Formula; Space group; Case; Method; Remark; Result; measured
CaCu5-type Co5Y; -; -; PET-OMat-S (machine-learned potential); -; volume 13.7 Å³ per atom; volume 14.02 Å³/atom (diffraction)
Zn4CuCaBaGe3; P-4m2; -1.5% (001) biaxial strain; PET-OMat-S (machine-learned potential); -; volume 20.2 Å³ per atom; -
silver aluminum sulfide (AgAlS2); P3m1; uniaxially strained by +1% along [11-20]; AM05; -; "energy relative to the unstrained cell 0.549 meV/atom; uniaxial stress, positive in tension 1.007 GPa"; -
FeCoCaGe2; I-4m2; -; PET-OMat-S (machine-learned potential); -; "elastic constant C44 55.48 GPa; Poisson's ratio (Hill average) 0.253; longitudinal speed of sound in a polycrystal 5.185 km/s; transverse speed of sound in a polycrystal 2.983 km/s; elastic Debye temperature 386.6 K"; -
Lu3O; P63/mcm; cell parameters taken from Sc3O; HSE06; -; density of states within about 0.2 eV of the Fermi level 0.625 states/eV per atom; -
Rh5Co3; P4/mmm; -; PET-OMat-S (machine-learned potential); -; volume 12.9 Å³ per atom; -
NiAs-type BaO; P63/mmc; -2.4% biaxial strain in the (11-20) plane, other dimensions held; GW (G₀W₀@PBEsol); -; "calculated smallest direct gap 3.700 eV; median energy of the optical transitions 9.294 eV"; unstrained BaO (NaCl type, Fm-3m): smallest direct gap 3.98 eV (single crystal, 2 K, direct gap at X point)
Co8W2NbTa; P3m1; -4.5% [1-100] uniaxial strain, lateral dimensions fixed; PBEsol; -; "density of states within about 0.4 eV of the Fermi level 1.398 states/eV per atom; energy relative to the unstrained cell 42.37 meV/atom; uniaxial stress, positive in tension -26.68 GPa"; -
Ga5Al3Se7S; P3m1; -; r2SCAN+D3(BJ); -; hole mass (harmonic mean over directions) 0.621 m_e; -
MoCrBaO6; Cm; cell parameters taken from CaCrMoO6; PBEsol+DMFT; -; "largest lasting moment of a d shell in the paramagnet 1.825 μB; largest instantaneous moment of a d shell 2.257 μB"; -
Zr3LiO6; Cm; -; HSE06; doubtful: it includes the strain energy of another functional's geometry; energy of formation -3.23 eV per atom; -
Ag3Zr2Hf; I4/mmm; -; r²SCAN; -; density of states within about 0.4 eV of the Fermi level 0.958 states/eV per atom; -
In3SiN; Cmcm; -; MACE-MPA-0 (machine-learned potential); -; bulk modulus 58 GPa; -
Sr2FeWO6; Fm-3m; no spin; PBEsol; doubtful; volume 11.5 Å³ per atom; Sr2FeWO6 (P21/c): volume 12.57 Å³/atom (diffraction)
Ni3Pt4Pd; I4/mmm; +0.5% (110) biaxial strain; PBEsol; -; volume 13.4 Å³ per atom; -
Cd2HgZnSeTe3; Pmm2; -; B1WC; -; calculated smallest direct gap 1.108 eV; -